DFT results

ScB3N4 (Amm2, orthorhombic), ordered, space group Imm2 by DFT (LDA) => volume 7.8 Å³ per atom
ScGe2SbTe5 (P3m1), at 3 GPa by r2SCAN+rVV10 => volume 27.4 Å³ per atom
CoNi3Sn2 (P-3m1, trigonal) by DFT-HSE06 => volume 13.4 Å³ per atom
8H-SiC (P63mc) by DFT-PBEsol => volume 10.4 Å³ per atom; vs lab value: volume = 10.34 Å³/atom (8-layer polytype, diffraction)
In2Br3I3 (P-6, hexagonal), pressure: 3 GPa by DFT (LDA) => volume 29.3 Å³ per atom
C15H10O2 (P-1, triclinic), pressure: 2 GPa by DFT (LDA) => volume 7.9 Å³ per atom; vs lab value: C15H10O2 (P-1) at ambient pressure: volume = 9.78 Å³/atom (296 K, diffraction)
IrCo6Pt (P-6m2, hexagonal) by DFT-PBEsol => volume 11.5 Å³ per atom
CdMoF6 (R-3) by MACE-MPA-0 (machine-learned potential) (remark: doubtful: it relaxed to a cell whose proportions differ from the given one's by over 8%) => volume 18.8 Å³ per atom
LiMgAl4 (F-43m, cubic) by DFT-HSE06 => volume 18.5 Å³ per atom
Lu2NBi (P4/nmm, tetragonal) by DFT-PBEsol => volume 21.2 Å³ per atom
C7H3F2As (P21/m, monoclinic), pressure: 4 GPa by r2SCAN+D3(BJ) => volume 10.7 Å³ per atom
Rb3NbSe3Te (Cmc21, orthorhombic), Cm atomic arrangement with 40% mixed pairs by DFT-PBEsol => volume 36.6 Å³ per atom
Ag3AlGa2S6 (P31c, trigonal) by DFT-HSE06 => volume 18.7 Å³ per atom
Pb7SSe4Te2 (R-3m, rhombohedral), under uniaxial strain of +1.6% in the [11-20] direction by DFT-r2SCAN => volume 30.7 Å³ per atom
TiMo3 (Fm-3m, cubic), +2% equibiaxial strain in (111) by DFT-PBEsol => volume 15.5 Å³ per atom
Au7Ni2 (P-31m), -1% uniaxial strain along [1-100] by EAM (force field) => volume 15.8 Å³ per atom